First-principles data

LuMn2Si2 (I4/mmm, no. 139)
functional: GGA-PBEsol
remark: without LO-TO splitting
highest phonon wavenumber at q = 0 (without LO–TO splitting): 447 cm⁻¹

Ti5Pb (Cmmm, no. 65)
functional: GGA-PBEsol
remark: without LO-TO splitting
highest phonon wavenumber at q = 0 (without LO–TO splitting): 276 cm⁻¹

cubic TiAl3, +1% uniaxial strain along [110]
functional: vdW-DF3-opt1
remark: without LO-TO splitting
highest phonon wavenumber at q = 0 (without LO–TO splitting): 347 cm⁻¹

hexagonal ZnS
functional: GGA-PBEsol
remark: without LO-TO splitting
highest phonon wavenumber at q = 0 (without LO–TO splitting): 337 cm⁻¹
measured: ZnS (F-43m): highest zone-centre phonon 278 cm⁻¹ (at 16 K, by Raman scattering)